{"compound": "As3Rh6SbSr", "space_group": "P-6m2, no. 187", "system": "neutral Rh-site vacancy (V_Rh) (4-fold site), supercell of 33 atoms", "method": "optB88-vdW", "density of states within about 0.4 eV of the Fermi energy [states/eV per atom]": 0.527}
{"compound": "BaCo2P2O8", "space_group": "R-3", "system": "neutral Co vacancy, 52-atom cell", "method": "DFT (r2SCAN)", "mean outward NN displacement Δr around the defect [angstrom]": 0.133, "max. displacement of host atoms [angstrom]": 0.207}
{"compound": "Y5Ir2Ga", "space_group": "Fmmm", "method": "DFT (PBEsol)", "density of states within about 0.4 eV of the Fermi energy [states/eV per atom]": 0.928}
{"compound": "Al2As3Ga3Sb2", "space_group": "Cm, no. 8", "method": "DFT (r2SCAN)", "average volume per atom [Å³ per atom]": 25.2}
{"compound": "AgInPdZn", "space_group": "F-43m, no. 216", "method": "GAM", "formation energy per atom [eV atom⁻¹]": -0.30}
{"compound": "ordered HfS0.2Se1.8", "space_group": "P3m1, no. 156", "method": "r2SCAN+D3(BJ)", "computed maximum gap around the Fermi energy [eV]": 0.787, "computed energy gap between occupied and unoccupied states [eV]": 0.787}
{"compound": "Ag7Au3In2", "space_group": "P3m1, no. 156", "system": "neutral Au self-interstitial (Au_i), 48-atom supercell, elemental reference states", "method": "DFT (r2SCAN)", "remark": "doubtful: the cell, or its vacuum, may be too small for this result", "E_f [eV]": 1.22}
{"compound": "ordered In0.75Ga0.25P", "space_group": "R3m, no. 160", "system": "neutral P-site vacancy (V_P) (site 3 of 8), 48-atom supercell, elemental reference states", "method": "hybrid DFT (HSE06)", "remark": "doubtful: it includes the strain energy of another functional's geometry", "E_f [eV]": 2.89}
{"compound": "Al5Ti6W", "space_group": "Cmmm, no. 65", "method": "SevenNet-0 (machine-learned potential)", "bulk modulus B_0 [GPa]": 125}
{"compound": "MgZn3Se3Te", "space_group": "P3m1", "system": "Sb substituting for Te, 1 in 4", "method": "r2SCAN+D4", "remark": "doubtful: the moment doesn't fit the electron count, so bands are partly filled on this k-mesh", "net μ_spin per cell [μ_B]": 0.556, "largest on-site spin moment [μ_B]": 0.137}
{"compound": "Hf4AuGeN2", "space_group": "P-6m2", "system": "(11-20) surface, 6.4 Å film", "method": "DFT (r2SCAN)", "surface energy γ [J/m2]": 1.80}
{"compound": "Ag3Al5GaLa3Pd3", "space_group": "P1, no. 1", "system": "mid pair", "method": "PET-OMat-S (machine-learned potential)", "defect pairing energy (negative when pairing is favourable) [eV]": -0.087}
{"compound": "BaCaZn", "space_group": "P4/nmm", "method": "BEEF-vdW", "remark": "doubtful: it includes the strain energy of another functional's geometry", "formation energy per atom [eV atom⁻¹]": -0.17}
{"compound": "Ba2CoLa2O12Te2", "space_group": "R-3, no. 148", "system": "neutral F at an interstitial site (F_i), supercell of 38 atoms", "method": "HISS", "remark": "doubtful", "computed maximum gap around the Fermi energy [eV]": 1.669}
{"compound": "As4SSc6Se", "space_group": "C2, no. 5", "method": "DFT (PBEsol)", "formation energy per atom [eV atom⁻¹]": -1.59}
{"compound": "GaS", "space_group": "R-3m", "system": "Na substituting for Ga, 1 in 14", "method": "hybrid DFT (HSE06)", "computed maximum gap around the Fermi energy [eV]": 1.645, "computed energy gap between occupied and unoccupied states [eV]": 1.645, "expt.": "GaS (3-layer polytype, R-3m): band gap 2.55 eV (film, room-temperature photoluminescence)"}
{"compound": "CuMoO4-III", "space_group": "P-1", "system": "Cl substituting for O (next to 1 Cu and 2 Mo), 6.25% Cl", "method": "vdW-DF-cx", "remark": "not the ground state; doubtful: the moment doesn't fit the electron count, so bands are partly filled on this k-mesh", "net μ_spin per cell [μ_B]": 1.648, "largest on-site spin moment [μ_B]": 0.458}
{"compound": "Ga3Al3AsSb5", "space_group": "P3m1", "system": "Zn substituting for Ga (site 2 of 3), 1 in 12", "method": "hybrid DFT (HSE06)", "remark": "doubtful", "computed maximum gap around the Fermi energy [eV]": 0.820}
{"compound": "In2Pd", "space_group": "I4/mcm, no. 140", "system": "neutral N at an interstitial site (N_i), In-rich limit, 24-atom supercell", "method": "DFT (r2SCAN)", "E_f [eV]": 1.25}
{"compound": "Au4GeSb3", "space_group": "Pm-3m, no. 221", "method": "DFT (r2SCAN)", "formation energy per atom [eV atom⁻¹]": 0.03}
{"compound": "cobalt monoselenide (CoSe)", "system": "S-on-Se substitution (S_Se) in a sheet, 1 out of 18", "method": "DFT (LDA)", "work function Φ [eV]": 4.46}
{"compound": "K2NbSnO6", "space_group": "Fm-3m", "system": "V substituting for Nb, 1 in 4", "method": "DFT (PBEsol)", "density of states within about 0.4 eV of the Fermi energy [states/eV per atom]": 0.447, "spin polarisation in the vicinity of the Fermi level [%]": -28.21, "net μ_spin per cell [μ_B]": 3.045, "largest on-site spin moment [μ_B]": 0.254}
{"compound": "Ag2CuMg", "space_group": "I-4m2, no. 119", "system": "(100) surface, 3.9 Å thin film", "method": "DFT (LDA)", "remark": "doubtful: it includes the strain energy of another functional's geometry", "surface energy γ [J/m2]": 1.26}
{"compound": "CrN3Ti2", "space_group": "C2/m, no. 12", "system": "Bi-on-Ti substitution (Bi_Ti) (site 2 of 3), dopant: Bi, 8.33%", "method": "PBEsol+DMFT", "maximum PM-phase persistent d-shell moment [μ_B]": 2.472, "max. instantaneous d moment [μ_B]": 2.807}
{"compound": "IrRu3", "space_group": "Imm2, no. 44", "system": "(100) surface, 5.4 Å thin film", "method": "DFT (PBEsol)", "surface energy γ [J/m2]": 3.81}
{"compound": "Ga2Pt2ScZn2", "space_group": "R-3m, no. 166", "system": "(0001) surface, 13.8 Å thin film", "method": "hybrid DFT (HSE06)", "remark": "doubtful: it includes the strain energy of another functional's geometry", "surface energy γ [J/m2]": 1.28}
{"compound": "Ca4Sn2Zn", "space_group": "R-3m, no. 166", "system": "As-on-Sn substitution (As_Sn), 1 out of 8", "method": "DFT (PBEsol)", "remark": "doubtful: two programs disagree under PBEsol", "net μ_spin per cell [μ_B]": 0.998}
{"compound": "marcasite-type ruthenium dinitride", "system": "Ni-on-Ru substitution (Ni_Ru), 1 out of 8", "method": "optPBE-vdW", "density of states within about 0.4 eV of the Fermi energy [states/eV per atom]": 0.475}
{"compound": "Zn4Te3Se", "space_group": "I4mm", "method": "r2SCAN+rVV10+SOC", "average volume per atom [Å³ per atom]": 26.4}
{"compound": "Cd2MgSSe2", "space_group": "Cmc21, no. 36", "system": "(010) surface, 10.9 Å thin film", "method": "DFT (r2SCAN)", "IP [eV]": 6.19}
{"compound": "C2InZnZr4", "space_group": "P-6m2, no. 187", "method": "hybrid DFT (HSE06)", "density of states within about 0.2 eV of the Fermi energy [states/eV per atom]": 0.477}
{"compound": "Ga3InSSe3", "system": "Si-on-Ga substitution (Si_Ga) (next to 1 In, 1 S and 2 Se) in a sheet, 1 out of 12", "method": "hybrid DFT (HSE06)", "remark": "doubtful", "work function Φ [eV]": 3.77}